Simulation summary

## Mg5Cd2O7 (space group R-3m)
optB88-vdW results
remark: doubtful
directional harmonic mean hole mass ⟨1/m_h*⟩⁻¹: 0.987 m_e

## AgNiAsCl (space group R3m)
vdW-DF-cx results
near-Fermi-level density of states (DOS, window half-width ≈ 0.2 eV): 0.680 states/eV per atom
mean carrier speed at the Fermi energy: 2.781 10⁵ m/s

## Nb3AlC2 (space group P63/mmc), -2% biaxial strain in the (0001) plane
r2SCAN+D3(BJ) results
calculated band gap: 0.00 eV

## ordered In0.125Al0.875N (space group P4/mmm)
PBEsol results
formation energy per atom: -1.11 eV per atom

## brownmillerite Sr2In2O5 (space group Ima2)
LDA results
remark: doubtful: it includes the strain energy of another functional's geometry
formation energy per atom: -2.46 eV per atom

## Ir2Cu3Al3 (space group C2/m)
r2SCAN results
formation energy per atom: -0.47 eV per atom

## Sn3Si7 (space group R3m)
PET-OMat-S (machine-learned potential) results
formation energy per atom: 0.15 eV per atom

## ordered Si0.5Sn0.5 (space group P-6m2)
PBEsol results
density: 4.536 g/cm^3
mean NN distance: 2.535 angstrom
unit cell dimension a: 4.229 angstrom
cell length c: 13.88 angstrom
mean distance between the tin site and the 4 closest atoms: 2.623 angstrom

## TaNbAs2P2 (space group Cm), +1% strain applied along the [001] axis
PBEsol results
E(ε) − E(0): 1.180 meV per atom
uniaxial normal stress (compression negative): 2.318 GPa

## Ta2Mo2O11 (space group R-3m), +1.5% strain applied along the [11-20] axis
PET-OMat-S+D3(BJ) (machine-learned potential) results
E(ε) − E(0): 1.273 meV per atom
uniaxial normal stress (compression negative): 1.726 GPa

## LaTiPb (space group P6_3/mmc)
PBE results
formation energy per atom: -0.14 eV per atom

## ordered Mg0.75Zn0.25O (space group P4/mmm)
MACE-MPA-0 (machine-learned potential) results
G_VRH: 97.55 GPa
Hill Young's modulus E_H: 241.7 GPa
total energy with respect to the P3m1 structure: -26.94 meV per atom
Poisson's ratio (Voigt–Reuss–Hill average): 0.239
longitudinal wave speed c_L in a polycrystal: 8.147 km s⁻¹
aggregate shear-wave velocity V_S: 4.771 km s⁻¹

## Sn2ZrTiO6 (space group R3m)
PBE results
remark: doubtful: it includes the strain energy of another functional's geometry
formation energy per atom: -2.37 eV per atom

## Li2BiNbO6 (space group Amm2), -1.5% strain applied along the [010] axis
PBE results
unit cell dimension a: 5.896 angstrom
b lattice parameter: 6.675 angstrom
cell length c: 7.769 angstrom
density: 4.473 g/cm^3
mean NN distance: 1.945 angstrom
minimum distance from Nb to its nearest neighbors: 1.783 angstrom

## AlB3N4 (space group Imm2)
GLLB-SC results
m_e*: 0.66 m_e

## HfGeSi2O8 (space group I-4m2)
PBE results
directional harmonic mean hole mass ⟨1/m_h*⟩⁻¹: 2.051 m_e

## cubic NbN
PBE results
average volume per atom: 10.8 Å^3/atom
experiment: volume = 10.52 Å³/atom (diffraction)

## CdZn3S2Te2 (space group P-4m2), (001) in-plane biaxial strain of -0.8%
LDA results
E(ε) − E(0): 0.638 meV per atom
direction-averaged in-plane stress σ_ip (positive for tension): -0.536 GPa

## Al3NAsSb (space group P3m1)
PET-OMat-S (machine-learned potential) results
lowest zone-center optical phonon frequency (negative if imaginary): 47.46 cm-1

## Al4NP2As (space group Amm2), under 8 GPa pressure
PBEsol results
unit cell dimension a: 3.570 angstrom
b lattice parameter: 7.326 angstrom
cell length c: 10.23 angstrom
density: 3.214 g/cm^3
mean NN distance: 2.108 angstrom

## ZrMn4Al8 (space group I4/mmm)
MACE-MPA-0 (machine-learned potential) results
G_VRH: 73.33 GPa
Hill Young's modulus E_H: 178.0 GPa
elastic stiffness coefficient c11: 253.9 GPa
elastic stiffness coefficient c12: 39.12 GPa
elastic stiffness coefficient c13: 44.36 GPa
elastic stiffness coefficient c33: 178.7 GPa

## laffittite (AgHgAsS3), (001) in-plane biaxial strain of -0.5%
PBE+D3(BJ) results
calculated smallest valence-to-conduction band gap at the same k-point: 1.271 eV
experiment: unstrained AgHgAsS3 (Cc): optical gap = 1.9 eV (at an unstated temperature)

## InGa2Al2As5 (space group I-4m2), (001) in-plane biaxial strain of +1%
PBE+D3(BJ) results
average volume per atom: 24.2 Å^3/atom

## ordered ZnSe0.2Te0.8 (space group C2/m)
PET-OMAD-S (machine-learned potential) results
formation energy per atom: -0.22 eV per atom